Simulation summary

compound, symmetry, case, method, mean atomic volume [A^3/atom], measured
Sc6PtCl10, "P-1, #2", -, r2SCAN, 24.2, -
MgHfS2, P63/mmc, -, r2SCAN, 17.1, -
PtSbAs, P213, -, r2SCAN+rVV10, 20.2, -
TaMoC2, P63/mmc, -, r2SCAN, 10.7, -
TaCaNa2As3, "Pnma, #62", -, r2SCAN, 26.4, -
AgSr4Te5, "I4/m, #87", -, r2SCAN, 35.6, -
AlRe5CrV3, "I4/mmm, #139", -, r2SCAN, 13.7, -
Na2Si2O5, P21/c, -, r2SCAN, 12.9, volume = 12.80 Å³/atom (diffraction)
Zn75In4Cr25N104, P1, no spin, r2SCAN, 11.5, -
Er2S3, "Pnma, #62", -, r2SCAN, 20.9, Er2S3 (P21/m): volume = 22.95 Å³/atom (diffraction)
chalcopyrite AlCuTe2, -, -, r2SCAN, 27.4, -
AlBe2AgTe4, "I-42m, #121", -, r2SCAN+rVV10, 26.2, -
YCs6Sb3, "P21/m, #11", -, r2SCAN+rVV10, 48.1, -
LuY4Co4Al3, Pm, -, r2SCAN, 19.4, -
PbBiMn2AlO8, Cm, -, r2SCAN+U+rVV10, 12.5, -
MgLuCaLiS4, "P2/m, #10", -, PBEsol, 19.4, -
Al5Ni8Mn7, "I4/mmm, #139", -, r2SCAN, 12.4, -
ZrEu4N4, "R-3m, #166", -, r2SCAN, 17.8, -
LaFeGe2O7, P3121, -, r2SCAN+U, 13.8, -
Fe8Bi4O19, "P2/m, #10", -, r2SCAN+U, 12.8, -
Mg2SnO4, P4122, -, r2SCAN, 11.5, -
VO2(M1), P21/c, -, r2SCAN, 9.7, volume = 9.84 Å³/atom (diffraction)
Au2Ca3Se2, "P-3m1, #164", -, r2SCAN, 26.0, -
Mo7TiN12, "Cm, #8", -, PBEsol, 10.8, -